Computed values

compound  space group  system  theory  remark  result  experiment
HfZr$_3$C$_4$  #8  in the unit cell of HfZr$_3$B$_4$  r²SCAN  -  avg. NN distance r$_{NN}$ 2.151 Å; mean C-site bond distance (CN = 2) 2.277 Å  -
MoSe$_2$  #186  -  SCAN+rVV10  -  calculated E$_{gap}$ 0.00 eV  MoSe2 (2H, P63/mmc): band gap 1.08 eV (300 K, photocurrent spectroscopy)
MgLa4Cu  P4/mmm  -  BEEF-vdW  -  E$_{form}$ -0.08 eV per atom  -
MgHgS$_2$  #31  in the unit cell of MgHgSe$_2$  r²SCAN  -  calculated E$_{gap}$ 1.74 eV  -
alpha-NaFeO2-type SrHfN$_2$  -  -  GGA-PBEsol  -  bulk elastic modulus 170 GPa  -
ScAlN$_2$  #12  -  GGA-PBEsol  -  volume 11.4 Å³ per atom  -
HgGaBr$_4$  #2  -  HSE06+D3(BJ)  -  CBM effective mass 1.01 m_e  -
Co$_5$In$_3$  #229  -  GGA-PBEsol  -  elastic Debye temperature θ$_D$ 349.1 K  -
Lu$_2$HfIr$_3$Co$_3$In$_3$  #44  -  GGA-PBEsol  not the ground state  E$_{form}$ -0.41 eV per atom  -
Ba$_2$Ti$_3$O$_8$  #12  -  rSCAN  doubtful: it includes the strain energy of another functional's geometry  E$_{form}$ -3.38 eV per atom  -
AlTe  #160  at 4 GPa  PBEsol+D3(BJ)  -  volume 26.3 Å³ per atom  -
BeCd$_2$Se$_3$  #156  -  HSE  -  calculated E$_{gap}$ 1.88 eV  -
Hf$_4$O  #221  -  DFT-LDA  -  E$_{form}$ -1.27 eV per atom  -
ZrNiGe  #186  -  DFT-LDA  -  E$_{form}$ -0.87 eV per atom  -
K$_2$SeI$_4$  #139  -  DD-r2SCANH  -  calculated E$_g$ (direct) 3.217 eV  -
La2Pt2Zn  C2/m  -  r²SCAN  -  near-Fermi-level density of states (DOS, window half-width ≈ 0.4 eV) 0.669 states/eV per atom; highest phonon frequency at q = 0 for the cell used in the calculation 168.4 cm^-1  -
Zn4SSeTe2  R3m  -  DFT-LDA  doubtful: it includes the strain energy of another functional's geometry  E$_{form}$ -0.53 eV per atom  -
AsTeF  #186  -  SOGGA  -  CBM effective mass 0.24 m_e  -
Na3In3SeS5  P31m  at 2 GPa  HSE  without LO-TO splitting  highest Γ-point phonon frequency 294 cm^-1  -
CuSi2P3  Imm2  -  r2SCANh+SOC  -  calculated E$_g$ (direct) 0.334 eV  -
Cd2Zn4SeS5  P1  -  GGA-PBEsol  -  hole eff. mass (directional harmonic avg.) 0.333 m_e; Hill shear modulus 26.80 GPa; VRH-averaged elastic modulus E 71.29 GPa; highest phonon frequency at q = 0 for the cell used in the calculation 323.6 cm^-1; mixing energy relative to CdZn$_2$Se$_3$ and CdZn$_2$S$_3$ in the Cc structure 3.491 meV/atom; Hill-averaged Poisson ratio 0.330  -
sanmartinite (ZnWO$_4$)  -  -1.2% axial strain in the [001] direction  GW (G₀W₀@HSE06)  -  calculated E$_g$ (direct) 4.961 eV  -
TaB  #63  -0.75% axial strain in the [001] direction  HSE  -  lowest zone-center optical phonon frequency (negative if imaginary) 166.6 cm^-1  -
SrCuYSe$_3$  #11  -  PET-OMAD-S+D3(BJ) (machine-learned potential)  -  lowest zone-center optical phonon frequency (negative if imaginary) 49.62 cm^-1; average κ$_L$ at 300 K 2.802 W/m·K; mean κ$_{lat}$ of the monoisotopic crystal at T = 300 K 2.828 W/m·K  -